Calculated properties

[r2SCAN+U] strontium cobalt fluoride (SrCoF5) in #15: maximum phonon wavenumber = 674 1/cm, highest LO phonon frequency at Γ = 674 1/cm, mean phonon frequency = 255 1/cm, θD (from mean phonon frequency) = 489 K, largest gap in the phonon spectrum = 31 1/cm, zero-point vibrational energy = 47.4 meV per atom
[r2SCAN meta-GGA] Ni-Ir compound Ni4Ir in #87: maximum phonon wavenumber = 276 1/cm, mean phonon frequency = 189 1/cm, θD (from mean phonon frequency) = 363 K, largest gap in the phonon spectrum = 0 1/cm, zero-point vibrational energy = 35.2 meV per atom, specific heat at constant volume at 298 K = 0.271 J g⁻¹ K⁻¹
[r2SCAN+rVV10] ordered WSe1.5S0.5 in #187: maximum phonon wavenumber = 423 1/cm, mean phonon frequency = 212 1/cm, θD (from mean phonon frequency) = 407 K, largest gap in the phonon spectrum = 9 1/cm, zero-point vibrational energy = 39.5 meV per atom, specific heat at constant volume at 298 K = 0.213 J g⁻¹ K⁻¹
[r2SCAN meta-GGA] ordered GeSe0.2S0.8 in #12 (remark: may be too low, without LO-TO splitting): maximum phonon wavenumber = 271 1/cm
[r2SCAN+rVV10] barium bismuth sulfide (Ba2Bi2S5) in #12: maximum phonon wavenumber = 305 1/cm, highest LO phonon frequency at Γ = 285 1/cm, mean phonon frequency = 135 1/cm, θD (from mean phonon frequency) = 260 K, largest gap in the phonon spectrum = 0 1/cm, zero-point vibrational energy = 25.2 meV per atom
[r2SCAN meta-GGA] Sc(TeO3)F in Pnna: maximum phonon wavenumber = 851 1/cm, highest LO phonon frequency at Γ = 839 1/cm, mean phonon frequency = 333 1/cm, θD (from mean phonon frequency) = 639 K, largest gap in the phonon spectrum = 25 1/cm, zero-point vibrational energy = 61.9 meV per atom
[r2SCAN+U] magnesium cobalt vanadium oxide (Mg2CoV2O8) in #64: maximum phonon wavenumber = 954 1/cm, highest LO phonon frequency at Γ = 948 1/cm, mean phonon frequency = 407 1/cm, θD (from mean phonon frequency) = 782 K, largest gap in the phonon spectrum = 154 1/cm, zero-point vibrational energy = 75.8 meV per atom
[r2SCAN+rVV10] copper(II) chloroaluminate in #14: maximum phonon wavenumber = 584 1/cm, highest LO phonon frequency at Γ = 584 1/cm, mean phonon frequency = 207 1/cm, θD (from mean phonon frequency) = 398 K, largest gap in the phonon spectrum = 63 1/cm, zero-point vibrational energy = 38.6 meV per atom
[r2SCAN meta-GGA] fergusonite lanthanum orthoniobate in #15: maximum phonon wavenumber = 827 1/cm, highest LO phonon frequency at Γ = 827 1/cm, mean phonon frequency = 340 1/cm, θD (from mean phonon frequency) = 653 K, largest gap in the phonon spectrum = 97 1/cm, zero-point vibrational energy = 63.3 meV per atom
[r2SCAN+U] strontium titanium vanadium oxide (Sr3TiV2O9) in #5: maximum phonon wavenumber = 825 1/cm, mean phonon frequency = 329 1/cm, θD (from mean phonon frequency) = 631 K, largest gap in the phonon spectrum = 93 1/cm, zero-point vibrational energy = 61.2 meV per atom, specific heat at constant volume at 298 K = 0.533 J g⁻¹ K⁻¹
[r2SCAN+rVV10] CoPt3O8 in R-3m: maximum phonon wavenumber = 652 1/cm, highest LO phonon frequency at Γ = 634 1/cm, mean phonon frequency = 431 1/cm, θD (from mean phonon frequency) = 826 K, largest gap in the phonon spectrum = 12 1/cm, zero-point vibrational energy = 80.1 meV per atom
[r2SCAN meta-GGA] ecandrewsite (zinc metatitanate): maximum phonon wavenumber = 765 1/cm, highest LO phonon frequency at Γ = 765 1/cm, mean phonon frequency = 361 1/cm, θD (from mean phonon frequency) = 693 K, largest gap in the phonon spectrum = 0 1/cm, zero-point vibrational energy = 67.2 meV per atom
[r2SCAN meta-GGA] gadolinium orthosilicate in #15: maximum phonon wavenumber = 1039 1/cm, highest LO phonon frequency at Γ = 1034 1/cm, mean phonon frequency = 390 1/cm, θD (from mean phonon frequency) = 749 K, largest gap in the phonon spectrum = 266 1/cm, zero-point vibrational energy = 72.6 meV per atom
[r2SCAN meta-GGA] LuP3O9 in Cc: maximum phonon wavenumber = 1332 1/cm, highest LO phonon frequency at Γ = 1332 1/cm, mean phonon frequency = 524 1/cm, θD (from mean phonon frequency) = 1005 K, largest gap in the phonon spectrum = 156 1/cm, zero-point vibrational energy = 97.4 meV per atom
[r2SCAN+rVV10] MnSn2Te4 in C2/m: maximum phonon wavenumber = 188 1/cm, mean phonon frequency = 95 1/cm, θD (from mean phonon frequency) = 182 K, largest gap in the phonon spectrum = 8 1/cm, zero-point vibrational energy = 17.7 meV per atom, specific heat at constant volume at 298 K = 0.213 J g⁻¹ K⁻¹
[r2SCAN+rVV10] Rb2S3 in Cmc21: maximum phonon wavenumber = 466 1/cm, highest LO phonon frequency at Γ = 466 1/cm, mean phonon frequency = 155 1/cm, θD (from mean phonon frequency) = 298 K, largest gap in the phonon spectrum = 198 1/cm, zero-point vibrational energy = 28.9 meV per atom
[r2SCAN meta-GGA] BiPO4 in P21/m: maximum phonon wavenumber = 1164 1/cm, highest LO phonon frequency at Γ = 1164 1/cm, mean phonon frequency = 442 1/cm, θD (from mean phonon frequency) = 848 K, largest gap in the phonon spectrum = 300 1/cm, zero-point vibrational energy = 82.2 meV per atom
[r2SCAN meta-GGA] Sr2ZnSi2O7 in P-421m: maximum phonon wavenumber = 1072 1/cm, highest LO phonon frequency at Γ = 1072 1/cm, mean phonon frequency = 415 1/cm, θD (from mean phonon frequency) = 797 K, largest gap in the phonon spectrum = 162 1/cm, zero-point vibrational energy = 77.3 meV per atom
[r2SCAN+rVV10] Ba2OTe in #129: maximum phonon wavenumber = 434 1/cm, highest LO phonon frequency at Γ = 434 1/cm, mean phonon frequency = 135 1/cm, θD (from mean phonon frequency) = 260 K, largest gap in the phonon spectrum = 45 1/cm, zero-point vibrational energy = 25.2 meV per atom [expt.: Debye temperature = 158 K (calorimetric, T^3 term of heat capacity)]
[r2SCAN+U] As2MnO6 in #162: maximum phonon wavenumber = 776 1/cm, mean phonon frequency = 434 1/cm, θD (from mean phonon frequency) = 834 K, largest gap in the phonon spectrum = 0 1/cm, zero-point vibrational energy = 80.8 meV per atom, specific heat at constant volume at 298 K = 0.514 J g⁻¹ K⁻¹
[r2SCAN meta-GGA] strontium copper iridium oxide (SrCuIrO5) in #15 (remark: has imaginary modes; may be too low, without LO-TO splitting): maximum phonon wavenumber = 760 1/cm
[r2SCAN meta-GGA] silver potassium carbonate in #73: maximum phonon wavenumber = 1559 1/cm, highest LO phonon frequency at Γ = 1559 1/cm, mean phonon frequency = 452 1/cm, θD (from mean phonon frequency) = 867 K, largest gap in the phonon spectrum = 299 1/cm, zero-point vibrational energy = 84.0 meV per atom
[r2SCAN meta-GGA] strontium monosulfide in #221: maximum phonon wavenumber = 272 1/cm, highest LO phonon frequency at Γ = 272 1/cm, mean phonon frequency = 140 1/cm, θD (from mean phonon frequency) = 268 K, largest gap in the phonon spectrum = 0 1/cm, zero-point vibrational energy = 25.9 meV per atom [expt.: SrS (Fm-3m): zone-centre LO phonon = 282 cm⁻¹]
[r2SCAN+rVV10] ordered Hg0.25Cd0.75S in #31: maximum phonon wavenumber = 301 1/cm, highest LO phonon frequency at Γ = 300 1/cm, mean phonon frequency = 168 1/cm, θD (from mean phonon frequency) = 323 K, largest gap in the phonon spectrum = 82 1/cm, zero-point vibrational energy = 31.3 meV per atom
[r2SCAN+U] B4CaMo3O12 in #5: maximum phonon wavenumber = 1432 1/cm, highest LO phonon frequency at Γ = 1432 1/cm, mean phonon frequency = 526 1/cm, θD (from mean phonon frequency) = 1009 K, largest gap in the phonon spectrum = 189 1/cm, zero-point vibrational energy = 97.8 meV per atom
[r2SCAN+U] O7Si2V2 in #2: maximum phonon wavenumber = 1280 1/cm, highest LO phonon frequency at Γ = 1279 1/cm, mean phonon frequency = 485 1/cm, θD (from mean phonon frequency) = 931 K, largest gap in the phonon spectrum = 173 1/cm, zero-point vibrational energy = 90.2 meV per atom
[r2SCAN meta-GGA] Sr2AlNbO6 in Fm-3m: maximum phonon wavenumber = 849 1/cm, mean phonon frequency = 351 1/cm, θD (from mean phonon frequency) = 674 K, largest gap in the phonon spectrum = 114 1/cm, zero-point vibrational energy = 65.3 meV per atom, specific heat at constant volume at 298 K = 0.492 J g⁻¹ K⁻¹
[r2SCAN+rVV10] AgSeSrTe2Y in #63: maximum phonon wavenumber = 197 1/cm, highest LO phonon frequency at Γ = 197 1/cm, mean phonon frequency = 107 1/cm, θD (from mean phonon frequency) = 205 K, largest gap in the phonon spectrum = 0 1/cm, zero-point vibrational energy = 19.8 meV per atom
[r2SCAN+rVV10] silver indium gallium selenide (Ag2InGaSe4) in #82: maximum phonon wavenumber = 256 1/cm, highest LO phonon frequency at Γ = 256 1/cm, mean phonon frequency = 131 1/cm, θD (from mean phonon frequency) = 252 K, largest gap in the phonon spectrum = 9 1/cm, zero-point vibrational energy = 24.4 meV per atom
[r2SCAN+rVV10] C7H3N2NaO6 in #152: maximum phonon wavenumber = 3247 1/cm, mean phonon frequency = 846 1/cm, θD (from mean phonon frequency) = 1623 K, largest gap in the phonon spectrum = 1545 1/cm, zero-point vibrational energy = 157.4 meV per atom, specific heat at constant volume at 298 K = 0.965 J g⁻¹ K⁻¹
[r2SCAN meta-GGA] lithium samarium germanide (LiSmGe) in #189 (remark: may be too low, without LO-TO splitting): maximum phonon wavenumber = 376 1/cm
[r2SCAN meta-GGA] cubic titanium trialuminide: maximum phonon wavenumber = 367 1/cm, mean phonon frequency = 260 1/cm, θD (from mean phonon frequency) = 499 K, largest gap in the phonon spectrum = 0 1/cm, zero-point vibrational energy = 48.4 meV per atom, specific heat at constant volume at 298 K = 0.677 J g⁻¹ K⁻¹ [expt.: TiAl3 (I4/mmm): Debye temperature = 681 K (single crystal, 295 K, from elastic constants, ultrasonic velocities)]